Sr4PI5 [C2/m]
functional: hybrid DFT (HSE06)
calculated band gap: 2.82 eV

rhombohedral scandium carbodiimide (Sc₂(CN₂)₃) [R3̄c]
functional: hybrid DFT (HSE06)
calculated band gap: 4.67 eV

orthorhombic Ca₃Zn [Cmcm]
functional: DFT (r2SCAN)
calculated band gap: 0.00 eV

tetragonal ordered Mg₀.₅Cd₀.₅Se [P4̄m2]
functional: GW (G0W0@HSE06)
calculated band gap: 3.27 eV

rhombohedral ZnZrN₂ [R3̄m]
functional: hybrid DFT (HSE06)
calculated band gap: 2.32 eV

MgTiN2 [R-3m]
functional: DFT (r2SCAN)
calculated band gap: 0.64 eV

rhombohedral bismuth antimonide (BiSb) [R3m]
functional: HSE06 with spin-orbit coupling
calculated band gap: 0.00 eV

orthorhombic CaFeOSe [Cmc2₁]
functional: DFT (r2SCAN)
calculated band gap: 1.33 eV
experiment: band gap = 2.11 eV (polar orthorhombic layered polymorph (Cmc21), powder, diffuse reflectance UV-visible spectroscopy)

monoclinic Ba₂CaP₂ [P2₁/c]
functional: r2SCAN+rVV10
calculated band gap: 1.76 eV

CsCu3O2 [P-3m1]
functional: hybrid DFT (HSE06)
calculated band gap: 2.79 eV

cubic NiSn₂ [Fm3̄m]
functional: DFT (r2SCAN)
calculated band gap: 0.00 eV

Mg2V2O7 [C2/m]
functional: hybrid DFT (HSE06)
calculated band gap: 3.99 eV